Computed values

TiHfCN (P4/mmm) (+0.8% uniaxial strain along [001]) was studied in DFT (LDA), where its near-Fermi-level density of states (DOS, window half-width ≈ 0.2 eV) equals 0.307 states/eV per atom and its ⟨vF⟩ equals 6.406 10⁵ m/s.

Within BLYP, B1 LiCl (+1% [111] uniaxial strain) is found to have a volume per atom of 17.9 Å³/atom. Measurements on unstrained LiCl (Fm-3m) find a volume of 17.00 Å³/atom (diffraction).

Within DFT-PBEsol, RuRhCo₂Al₄ (Pmm2) (+1.5% strain along [001], no Poisson relaxation) is found to have an average distance from each atom to its closest neighbor of 2.490 angstrom, a min. Co–1NN distance of 2.441 angstrom and a maximum first-shell Co–neighbour separation r_max of 2.937 angstrom.

Within DFT (LDA), Fe3PdN (Pm-3m) is found to have a magnetic moment per atom of 1.57 μB per atom.

BaSrHfZrO₆ (Pmmm) (with the lattice vectors of BaSrHfTiO₆) was studied in DFT-HSE06, where its calculated Eg^dir equals 5.138 eV.

BaSiSO₆ (F4̄3m) was studied in DFT-PBE, where its theoretical density equals 4.970 g/cm³, its average distance from each atom to its closest neighbor equals 1.877 angstrom, its a equals 7.320 angstrom and its average Si-site bond length (6 nearest neighbors) equals 1.886 angstrom.

GaAlAs₂ (P3m1) was studied in PET-OMAD-S+D3(BJ) (machine-learned potential), where its volume per atom equals 22.1 Å³/atom.

Within DFT-PBEsol, LuRu₃B₂ (P6/mmm) ((0001) plane strained biaxially by -3%) is found to have a near-Fermi-level density of states (DOS, window half-width ≈ 0.2 eV) of 0.587 states/eV per atom, a strain energy Es of 37.08 meV atom⁻¹ and an average in-plane stress (tensile positive) of -15.83 GPa.